DFT results

## trigonal ordered Sc2Co3In0.5Ga0.5 (P-3m1, trigonal)
PBEsol results
crystallographic density D_x: 6.973 g/cm^3
average nearest-neighbour interatomic distance: 2.515 angstrom
lattice parameter along the a axis: 5.032 angstrom
cell length c: 7.798 angstrom
mean nearest-neighbour (NN) distance of gallium for a coordination number of 6: 2.443 angstrom
mean nearest-neighbour (NN) distance of indium for a coordination number of 6: 2.549 angstrom

## rhombohedral Zn2TiSnO6 (R3, rhombohedral)
PBEsol results
crystallographic density D_x: 6.102 g/cm^3
average nearest-neighbour interatomic distance: 1.954 angstrom
lattice parameter along the a axis: 5.182 angstrom
cell length c: 13.81 angstrom
mean nearest-neighbour (NN) distance of titanium for a coordination number of 3: 1.906 angstrom
mean nearest-neighbour (NN) distance of tin for a coordination number of 3: 2.027 angstrom

## YAgTe2 (P-421m)
r2SCAN results
crystallographic density D_x: 6.269 g/cm^3
average nearest-neighbour interatomic distance: 2.930 angstrom
lattice parameter along the a axis: 7.160 angstrom
cell length c: 4.671 angstrom
mean nearest-neighbour (NN) distance of tellurium for a coordination number of 5: 3.006 angstrom
observed: density = 6.45 g/cm³ (tetragonal, AgGdTe2 type, X-ray), a = 7.126 Å

## monoclinic ordered Cd0.2Hg0.2Mg0.1Zn0.5Se (Pm, monoclinic)
PBEsol results
crystallographic density D_x: 5.828 g/cm^3
average nearest-neighbour interatomic distance: 2.505 angstrom
lattice parameter along the a axis: 7.158 angstrom
length of lattice vector b: 4.136 angstrom
cell length c: 17.17 angstrom
lattice angle β of the conventional cell: 98.00 °